Computed values

Mo1 N2 O1 Sr1 (P21/c) / DFT-HSE06 / computed smallest direct band-gap energy E_g,dir 1.49 eV / bandgap calculated with spin–orbit coupling (SOC) 1.48 eV
As2 Cd1 Ce1 O8 (I-4m2) / DFT-HSE06 / computed smallest direct band-gap energy E_g,dir 3.36 eV / bandgap calculated with spin–orbit coupling (SOC) 3.22 eV / computed minimum vertical band gap in the presence of SOC 3.23 eV
C14H11Cl2N (P21) / DFT-HSE06 / computed smallest direct band-gap energy E_g,dir 3.06 eV / bandgap calculated with spin–orbit coupling (SOC) 3.06 eV
Ag3 Br4 Li1 (I-42m) / DFT-HSE06 / computed smallest direct band-gap energy E_g,dir 3.07 eV / bandgap calculated with spin–orbit coupling (SOC) 3.00 eV
As2 Ce1 F2 O6 (P-3m1) / DFT-HSE06 / computed smallest direct band-gap energy E_g,dir 3.60 eV / bandgap calculated with spin–orbit coupling (SOC) 3.47 eV
diindium trisulfide (Cm) / DFT-HSE06 / computed smallest direct band-gap energy E_g,dir 2.28 eV / bandgap calculated with spin–orbit coupling (SOC) 1.88 eV [expt.: In2S3 (I41/amd): band gap = 2.12 eV (powder, optical characterisation); In2S3 (β, I41/amd): smallest direct gap = 2.03 eV (300 K, optical)]
CsCu5Se3 (Pmma) / DFT-HSE06 / computed smallest direct band-gap energy E_g,dir 0.99 eV / bandgap calculated with spin–orbit coupling (SOC) 0.95 eV [expt.: band gap = 1.4 eV (optical absorption)]
Ir1 O6 Pd1 Sr3 (C2/c) / DFT-HSE06 / computed smallest direct band-gap energy E_g,dir 1.58 eV